Calculations on CsBiIn2O6 (P63/m) with r2SCAN yield a modulus of rigidity of 21 GPa and a modulus of elasticity of 56 GPa.

With r²SCAN+rVV10, we obtain for BaCuSe3Y (Cmcm, no. 63) an E_f of -1.86 eV per atom.

With r²SCAN+rVV10, we obtain for OsF5 (C2221) a computed Eg^dir of 1.74 eV.

With HSE06, we obtain for HgCdTe2 (R3m) a computed Eg^dir of 0.59 eV.

Calculations on BiCrS3 (Pnma) with r2SCAN yield an average volume per atom of 21.1 Å^3/atom.

When HgI2 (P42/nmc) is measured, the volume is 39.46 Å³/atom (diffraction). With vdW-DF3-opt2, we obtain for α-HgI2 (P42/nmc) an average volume per atom of 40.1 Å^3/atom.

Calculations on α-tin(II) diphosphate with r2SCAN yield a magnetic moment per atom of 0.00 μ_B/atom.

With vdW-DF3-opt2, we obtain for Br6Li2Sn (R-3, no. 148) an average volume per atom of 26.3 Å^3/atom.

Calculations on AgBi2O2I3 (P4/nmm) with r²SCAN+rVV10 yield an average volume per atom of 25.5 Å^3/atom.

With r2SCAN, we obtain for AlS6Tm3 (R-3, no. 148) (remark: 4f moments left out) a magnetic moment per atom of 0.00 μ_B/atom.

With r²SCAN+rVV10, we obtain for CsFeMnTe3 (Imm2, no. 44) a site magnetic moment (max.) of 4.07 μB, a saturation magnetisation μ_0M_s of 0.00 T and a lowest energy among non-FM spin configurations, referenced to FM of -313 meV per magnetic atom.

Calculations on F7Hg2Lu (Fd-3m, no. 227) with r2SCAN yield an average volume per atom of 13.7 Å^3/atom.

Calculations on As2PoTe2 (P2_1/c, no. 14) with r²SCAN+rVV10 (remark: the crystal is unstable) yield an energy released on O2 uptake of 4.45 eV per molecule.

Calculations on ordered CsIn0.5Al0.5H3 (C2/m, no. 12) with r2SCAN yield an E_f of -0.28 eV per atom.

Calculations on BaGa2Mg2N4 (Cm, no. 8) with r2SCAN yield an average volume per atom of 13.4 Å^3/atom.

In experiments on HfS2 (CdI2-type layered hexagonal, P-3m1), the band gap is 2.01 eV (single crystal, 300 K, optical absorption). With HSE06+D3, we obtain for hafnium(IV) sulfide (HfS2) (P6_3/mmc, no. 194) a computed band gap Eg of 0.55 eV.

With r²SCANh, we obtain for tetragonal silver tantalate a magnetic moment per atom of 0.00 μ_B/atom.

When TlF (Pbcm) is measured, the formation enthalpy is -325 kJ/mol (298 K). Calculations on TlF (Cmcm) with PBE yield an E_f of -1.72 eV per atom.

With r2SCAN, we obtain for BGdPt2 (P6_222, no. 180) a density of 14.01 g/cm³, an energy relative to competing phases of -63 meV/atom, an atomisation energy per atom of 6.44 eV per atom and a D(EF) of 0.14 per eV per atom.

Calculations on I6K2Sn (Fm-3m, no. 225) with HSE06 with spin-orbit coupling yield a computed band gap Eg of 0.51 eV.

Calculations on AuI2Li (P4_222, no. 93) with r²SCAN+rVV10 yield a magnetic moment per atom of 0.00 μ_B/atom.

Calculations on KHgVO4 (Cmcm) with r2SCAN yield an E_f of -1.90 eV per atom.

Calculations on FeI6Nb (P1, no. 1) with r²SCAN+U+rVV10 yield an average volume per atom of 36.5 Å^3/atom.

With r²SCAN+rVV10 with independent particles and HSE06's gap, where absorption reaches 1 per μm, we obtain for Br7KPd3 (R3, no. 146) (gap: HSE06, wavelength: 589, thickness: 500) (remark: by direct transitions alone, 0.10 eV above the indirect gap) a threshold energy hν for an absorption coefficient of 1 per micron of 2.15 eV.